* tetragonal LiMn2S4 in I4_1/amd, fixed LiMn2Se4 cell: GGA-PBE largest spin moment on one atom 3.543 μB
* spinel ZnIn2O4 in Fd-3m, +2% uniaxial strain along [111], other dimensions held: GGA-PBE calculated band gap 1.04 eV
* orthorhombic ScCuOTe in Pmm2, biaxial ε_∥ = +1%, (001) plane: GGA-PBEsol longest distance from Te to its first shell of neighbours 2.539 Å, strain normal to the (001) plane -0.920 %
* ordered Zr0.5Ti0.5Se2, 2D form, -1.6% equibiaxial in-plane strain: GGA-PBE calculated band gap 0.00 eV
* monoclinic In2Al5 in C2/m, biaxial ε_∥ = -1%, (100) plane: DFT-LDA volume 18.6 Å³/atom
* tetragonal Ca2NbSnO6 in P4/mmm: GGA-PBEsol density of states within about 0.2 eV of the Fermi level 0.335 states/eV per atom
* orthorhombic BiInS2Te in Imm2: HSE06@PBE calculated smallest direct gap 1.983 eV
* rutile magnesium difluoride in P4_2/mnm, biaxial ε_∥ = -0.5%, (001) plane: GGA-PBEsol volume 10.8 Å³/atom [observed: unstrained MgF2 (P42/mnm): volume = 10.87 Å³/atom (diffraction)]
* tetragonal SnPbZrNbO6 in P4mm, 5 GPa: PET-MAD-S 1.6 (machine-learned potential) volume 13.6 Å³/atom
* AgCuIn2 in Pmm2, at 16 GPa: LAK density of states within about 0.2 eV of the Fermi level 0.214 states/eV per atom, mean Fermi velocity 10.17 10⁵ m/s
* orthorhombic Ta3WS8 in Imm2, biaxial ε_∥ = +2.4%, (010) plane: PBE+D3(BJ) energy relative to the unstrained cell 17.00 meV/atom, mean in-plane stress, positive in tension 6.072 GPa
* hexagonal ordered NiSe0.5S0.5 in P-6m2: r²SCAN volume 14.2 Å³/atom
* orthorhombic titanium monosilicide in Cmmm: RPBE volume 14.9 Å³/atom
* trigonal ordered In0.25Ga0.75N in P3m1, -1% uniaxial strain parallel to [0001]: PBE+D4 volume 12.4 Å³/atom
* tetragonal Fe2Co3Ag3 in P4mm, -1.2% uniaxial strain parallel to [100]: EAM (force field) energy relative to the unstrained cell 0.583 meV/atom, uniaxial stress, positive in tension -1.120 GPa
* orthorhombic CoWP in Pnma, 12 GPa: DFT-LDA density of states within about 0.4 eV of the Fermi level 0.585 states/eV per atom
* Li4YTaO6 in C2: SevenNet-0 (machine-learned potential) lowest optical phonon at the zone centre (negative if imaginary) 64.66 cm⁻¹
* monoclinic ReMoO5 in Cc, biaxial ε_∥ = +1%, (100) plane: GGA-PBE density of states within about 0.4 eV of the Fermi level 0.373 states/eV per atom, energy relative to the unstrained cell 1.671 meV/atom, mean in-plane stress, positive in tension 2.568 GPa
* HfGeSi4N8 in Pm, +2.4% biaxial strain in the (001) plane: GGA-PBEsol volume 12.1 Å³/atom
* trigonal ordered Ge0.75Si0.25 in P3m1, biaxial ε_∥ = +2.4%, (0001) plane: GGA-PBEsol lowest optical phonon at the zone centre (negative if imaginary) 50.20 cm⁻¹
* MnFe3PdNi3 in P4mm, +1% uniaxial strain along [110]: GGA-PBE uniaxial stress, positive in tension 1.243 GPa
* Mn2Ni3Au3 in P-4m2: GGA-PBE calculated band gap 0.00 eV
* TiNiSi4 in F222, at 20 GPa: PET-OMat-S (machine-learned potential) volume 11.9 Å³/atom
* hexagonal titanium monoaluminide in P-6m2, +3% equibiaxial strain in (0001), other strain components zero: PET-OMat-S (machine-learned potential) energy relative to the unstrained cell 18.44 meV/atom, mean in-plane stress, positive in tension 5.302 GPa
* trigonal In2GaAlAs4 in P3m1: DFT-LDA (remark: doubtful: it includes the strain energy of another functional's geometry) formation energy -0.24 eV/atom
* tetragonal perovskite CsAgF3, +4.5% equibiaxial strain in (001), other strain components zero: MACE-MPA-0 (machine-learned potential) energy relative to the unstrained cell 7.875 meV/atom, mean in-plane stress, positive in tension 1.215 GPa
* cubic W3Al in Pm-3n: DFT-LDA volume 14.9 Å³/atom
* LiCuO in I4/mmm: MACE-MPA-0+D3(BJ) (machine-learned potential) (remark: without LO-TO splitting) highest zone-center phonon 619 cm-1
* trigonal Pb3SiC2 in P3m1, 3 GPa: r²SCAN calculated band gap 0.00 eV
* cubic trilithium phosphide in Fm-3m: SevenNet-0 (machine-learned potential) volume 13.2 Å³/atom [observed: Li3P (P63/mmc): volume = 14.63 Å³/atom (167 K, diffraction)]
* β-trisilicon tetranitride, biaxial ε_∥ = -0.75%, (0001) plane: GGA-PBE volume 10.5 Å³/atom [observed: unstrained Si3N4 (P63/m): volume = 10.39 Å³/atom (200 K, diffraction)]
* trigonal PbCdSe2 in P3m1: GGA-PBE volume 34.5 Å³/atom